r2SCAN predicts that the Ag-Ga-Au compound Ag12Ga3Au in Fmm2 has a theoretical band-gap energy of 0.00 eV.
r2SCAN+rVV10 gives H4MnAs3NS6 in R3 a theoretical band-gap energy of 1.79 eV. Experimentally, H4MnAs3NS6 (R3) has a band gap of 2.08 eV (optical absorption edge).
r2SCAN gives TaCo5Al4 in P4/mmm (at 6 GPa) a theoretical band-gap energy of 0.00 eV.
HSE06 gives AlB2-type TaB2 in P6/mmm (+3.6% shear strain between [0001] and [11-20]) a theoretical band-gap energy of 0.00 eV. Experiment gives unstrained TaB2 (P6/mmm) a band gap of 0 eV (metallic, no gap).
HSE06+D3(BJ) predicts that C2F6Se in P21/m (on the lattice of C2F6S) has a theoretical band-gap energy of 1.98 eV.
HSE06 gives AlMgAsSe in R3m a theoretical band-gap energy of 2.70 eV.
evGW0@r2SCAN predicts that In2Sc2P3F3 in C2 (uniaxial [010] strain of -1.5%) has a theoretical band-gap energy of 1.44 eV.
HSE12 predicts that Cu2CrSe4 in Ama2 has a theoretical band-gap energy of 0.00 eV.
PBEsol predicts that ZnS in P63mc (-1.2% uniaxial strain along [11-20]) has a theoretical band-gap energy of 2.06 eV. In the lab, unstrained ZnS (phase not stated) shows a band gap of 3.6 eV (300 K).
HSE06 predicts that CdMnTe2 in Cm has a theoretical band-gap energy of 2.11 eV. Experiment gives CdMnTe2 (alloy, F-43m) a band gap of 2.1 eV (293 K, optical absorption edge).
HSE06 predicts that the Pd-Au-Al compound PdAuAl2 in Fm-3m has a theoretical band-gap energy of 0.00 eV.
DD-RSH-CAM gives SO3 in P2_1/c a theoretical band-gap energy of 10.69 eV.
MVS gives strontium yttrium selenide (SrY4Se5) in R-3m a theoretical band-gap energy of 0.00 eV.
PBEsol+DMFT gives the Fe-Co-Sn compound FeCo4Sn5 in P4/mmm (using the FeCo4Ga5 cell parameters) a theoretical band-gap energy of 0.00 eV.
M05-2X gives C32H30O8S2 in P-1 a theoretical band-gap energy of 3.29 eV.
PBEsol gives BaCu4As2 in R-3m (-1.6% biaxial strain in the (0001) plane) a theoretical band-gap energy of 0.00 eV.
LMBJ predicts that C2N4O4Se3 in C2/c has a theoretical band-gap energy of 1.71 eV.
rev-vdW-DF2 predicts that SnGeSe2 in Pm (uniaxial [010] strain of +0.75%) has a theoretical band-gap energy of 0.60 eV.
TASK predicts that magnesium cadmium sulfide (MgCd3S4) in R3m has a theoretical band-gap energy of 2.98 eV.
r2SCAN+rVV10 gives the Ta-Co-Ag compound Ta4Co7Ag in R-3m a theoretical band-gap energy of 0.00 eV.
SCAN+rVV10 predicts that Si3GeC2 in Cmc2_1 has a theoretical band-gap energy of 1.37 eV.
evGW0@r2SCAN predicts that KInBr3 in R3 (on the lattice of KInCl3) has a theoretical band-gap energy of 2.57 eV.
HSE06+D3 predicts that SiH3F in P2_1/c (+1.5% shear, axes [001] and [010]) has a theoretical band-gap energy of 7.61 eV.
HSE06 predicts that vanadium oxide (VO2) in Pnma has a theoretical band-gap energy of 1.63 eV. As measured, VO2 (phase not stated) has a band gap of 0.6 eV (approximate value).
LDA gives vanadium titanium zirconium nitride (VTi5ZrN7) in R3m a theoretical band-gap energy of 0.00 eV.
HSE06 predicts that tin bromide (SnBr2) in Pnma has a theoretical band-gap energy of 3.14 eV. In experiments on it, the band gap is 3.5 eV (single crystal, 300 K, optical absorption).
HSE06 predicts that Na6K3SbAs2O12 in I222 (using the Rb3Na6SbAs2O12 cell parameters) has a theoretical band-gap energy of 4.70 eV.
sX-LDA gives Sn2VSSe5 in P3m1 a theoretical band-gap energy of 0.00 eV.
r2SCAN-L gives SrMgSn2Se4 in Cmmm a theoretical band-gap energy of 0.00 eV.
BEEF-vdW gives tantalum tungsten chromium nitride (Ta2W3CrN6) in C2/m a theoretical band-gap energy of 0.00 eV.
revM06 gives LaPtSbO6 in P-31c a theoretical band-gap energy of 6.46 eV.
HSE06 predicts that copper zinc gallium telluride (Cu2ZnGaTe4) in I-4 (uniaxial [100] strain of -0.5%) has a theoretical band-gap energy of 0.00 eV.